| crystal | symmetry | method | cell volume per atom [Å3/atom] | expt. |
|---|---|---|---|---|
| cubic AlNbTa6 | Pm-3 | r2SCAN meta-GGA | 17.9 | - |
| wulfenite (PbMoO4) | I41/a | r²SCAN+rVV10 | 14.7 | volume = 14.88 Å³/atom (diffraction) |
| monoclinic Sb2As2Se5I2 | C2 | r²SCAN+rVV10 | 30.0 | - |
| orthorhombic SiNBr | Pca2_1 | r²SCAN+rVV10 | 18.8 | - |
| triclinic Nd3GdB4O12 | P1 | r2SCAN meta-GGA | 11.9 | - |
| tetragonal MgLa4 | I4/m | r2SCAN meta-GGA | 34.2 | - |
| triclinic RbH2PO4 | P1 | HSE06 hybrid DFT | 14.8 | RbH2PO4 (Fdd2): volume = 13.04 Å³/atom (diffraction) |
| vulcanite (CuTe) | - | DFT (PBEsol) | 22.0 | volume = 21.37 Å³/atom (diffraction) |
| tetragonal ZrNCl | P4/nmm | r2SCAN meta-GGA | 17.8 | ZrNCl (R-3m): volume = 17.29 Å³/atom (diffraction) |
| monoclinic KN3 | P2/m | r2SCAN meta-GGA | 17.0 | KN3 (I4/mcm): volume = 16.62 Å³/atom (diffraction) |
| rhombohedral Au3Pt3La8 | R32 | r2SCAN meta-GGA | 29.1 | - |
| tetragonal Ag2TcSc2 | P4/mmm | r2SCAN meta-GGA | 18.0 | - |
| monoclinic Mo3Se2S4 | C2/c | r2SCAN meta-GGA | 20.0 | - |
| rhombohedral Ba3B2S6 | R-3c | r²SCAN+rVV10 | 26.1 | - |
| orthorhombic BiI2Br | Pnma | r²SCAN+D4 | 41.5 | - |
| orthorhombic TaGeB | Cmcm | r2SCAN meta-GGA | 12.4 | - |
| orthorhombic PdSeS | P2_12_12_1 | r2SCAN meta-GGA | 21.6 | - |
| tetragonal PdSr2C3 | P4/mmm | r2SCAN meta-GGA | 17.2 | - |
| Zr8Ti2Sb7 | Pnnm | r2SCAN meta-GGA | 21.7 | - |
| orthorhombic SnBrF | Pnma | r²SCAN+rVV10 | 24.4 | - |
| trigonal Sn2Sb2Te2Se3 | P-3m1 | r²SCAN+rVV10 | 29.1 | - |
| cubic BiNaS2 | Fd-3m | r2SCAN meta-GGA | 23.8 | - |
| cubic BeRa2Cl6 | Fm-3m | r²SCAN+rVV10 | 24.4 | - |
| orthorhombic SrSeS | Ima2 | HSE06+D3 | 24.5 | - |